DFT results

CoCuAl [P3m1, no. 156] by EAM (force field) (remark: doubtful: it relaxed to a cell whose proportions differ from the given one's by over 8%; without LO-TO splitting) → highest zone-center phonon frequency 262 cm⁻¹
AsSbSe3, sheet by RPBE (remark: doubtful) → electron affinity 4.73 eV
InAl2As2Sb [Imm2, no. 44] by DFT-LDA → bulk modulus 63 GPa
AlVC2 [P3m1, no. 156], -1% isotropic strain within the (0001) plane by DFT (PBE) → calculated band gap 0.00 eV
HfSnS4, sheet by HSE06 hybrid DFT → electron affinity 6.02 eV
1T-PdTe2 by r²SCAN+rVV10 → volume 24.6 Å³ per atom [measured: volume = 23.90 Å³/atom (113 K, diffraction)]
ZrHfO4 [P2_1/m, no. 11] by DFT (PBE) → formation energy -3.50 eV per atom
CoPdGeSi [Pm, no. 6] by WC → calculated band gap 0.00 eV
Ni3Ga2Sn2 [Cm, no. 8] by r²SCAN+rVV10 → density of states within about 0.2 eV of the Fermi level 0.455 states/eV per atom
FeGa2Al4 [Cmcm, no. 63] by DFT (PBE) → lattice constant a 7.446 Å, lattice constant b 6.511 Å, lattice constant c 8.876 Å
AgNi2F7 [C2/c] by PBE+U → net magnetic moment 0.20 μB per atom
Ge4S2SeTe [Pm] by rev-vdW-DF2 → formation energy -0.25 eV per atom